Calculated properties

| Crystal | Symmetry | Case | experimental value | Method | Remark | Volume per atom [A^3/atom] |
|---|---|---|---|---|---|---|
| Sc3Ga2Al2N7 | #160 | uniaxial strain ε = +1.2% along [11-20] | - | PBEsol | - | 9.9 |
| Sc2FeVO6 | R3 | -0.8% biaxial strain in the (0001) plane | - | r2SCAN | doubtful: the run may have ended in a false, metastable or unconverged electronic or spin state | 10.7 |
| SrZrN2 | I-42d | at 4.5 GPa | - | r2SCAN-L | - | 16.8 |
| CsCl-type ThBi | - | - | - | r2SCAN+SOC | - | 30.5 |
| SrPtO3 | P63/mmc | - | - | r2SCAN | - | 14.0 |
| BaZnGa2Ge | #22 | I-4m2-ordered | - | PBEsol | - | 21.7 |
| CrB-type scandium monosilicide | - | - | - | MS1 | - | 18.3 |
| SrZrWO6 | #149 | - | - | PET-OMat-S (machine-learned potential) | - | 15.2 |
| Cu5FCl4 | I4/mmm | - | - | GFN1-xTB (tight binding) | - | 16.9 |
| Gd3RuO7 | Cmcm | - | volume 13.11 Å³/atom (diffraction) | PET-OMat-S (machine-learned potential) | - | 13.4 |
| Sc2GeCl2 | #166 | - | - | r2SCAN+D3(BJ) | - | 22.3 |
| Ba4Mg4AlGa3 | I4mm | -0.75% uniaxial strain along [110] | - | PBEsol | - | 29.6 |
| CsNiF3 | Pm-3m | - | CsNiF3 (P63/mmc): volume 17.60 Å³/atom (diffraction) | MACE-MPA-0 (machine-learned potential) | not the ground state | 15.4 |
| HgPbS | P3m1 | - | - | rev-vdW-DF2 | - | 28.5 |
| Hf7In | #65 | pressurized to 3 GPa | - | GAM | - | 22.0 |
| Ba2LaSbO6 | #123 | - | - | r2SCAN | - | 16.8 |
| LiLuTe2 | #166 | - | - | PBEsol | - | 26.6 |
| thallium(I) telluride | #164 | biaxial ε_∥ = +4.5%, (0001) plane | unstrained Tl2Te (C2/c): volume 32.68 Å³/atom (293 K, diffraction) | MACE-MPA-0 (machine-learned potential) | - | 39.3 |
| C8H6N2S6 | #14 | pressurized to 1 GPa | C8H6N2S6 (P21/c) at ambient pressure: volume 13.60 Å³/atom (150 K, diffraction) | r2SCAN+D3(BJ) | - | 12.5 |
| AlPO2Se2 | #1 | - | - | MS-PBEl | - | 22.4 |
| MoWCu2Rh2 | #44 | - | - | r2SCAN+SOC | - | 13.7 |
| Ir4Zn5 | #139 | - | - | r2SCAN | - | 14.0 |
| NiAg4Al5 | #156 | biaxial ε_∥ = -1%, (0001) plane | - | PBEsol | - | 15.3 |
| LiCuVF6 | P312 | - | - | r2SCAN | doubtful | 10.5 |